Calculated properties

crystal & symmetry & case & method & remark & result & experiment \\
\hline
BaLa2Fe2O7 & I4/mmm & - & PBE+U & - & cell parameter a 3.979 Å; c 20.77 Å & a = 3.95 Å (tetragonal, approximate value) \\
WP2 & C2/m & +1.5% shear strain between [010] and [001] & GGA-PBEsol & - & density of states N(E) averaged over approximately EF ± 0.2 eV 0.273 states/eV per atom; strain energy 0.838 meV per atom; shear component of the stress tensor 1.230 GPa & - \\
MnP-type FeP & Pnma & - & PET-OMat-S (machine-learned potential) & - & volume per atom 11.3 Å³/atom & volume 11.80 Å³/atom (diffraction) \\
orthorhombic Mo3VS8 & Imm2, No. 44 & - & DFT-LDA & - & density of states N(E) averaged over approximately EF ± 0.4 eV 0.244 states/eV per atom & - \\
Mg2Cd4S3Se3 & P3m1 & - & GLLB-SC & - & computed Eg^dir 2.184 eV & - \\
TaRh2CuAl8 & Cmmm & - & r²SCAN & doubtful: it includes the strain energy of another functional's geometry & E_f -0.32 eV atom⁻¹ & - \\
FeClBr & - & nanosheet & GGA-PBEsol & - & total magnetic moment per atom 1.33 μ_B/atom & - \\
rhombohedral SnZnTe2 & R-3m, No. 166 & P = 2 GPa & PBEsol+D3(BJ) & - & density of states N(E) averaged over approximately EF ± 0.2 eV 0.324 states/eV per atom; average vF 8.397 10⁵ m/s & - \\